Benchmark for NiC6N2H4Br2 (Pmc21)

Volume
- expt.: 14.22 Å³/atom (298 K, diffraction)
- calculated, r²SCAN+rVV10: 13.86 Å³/atom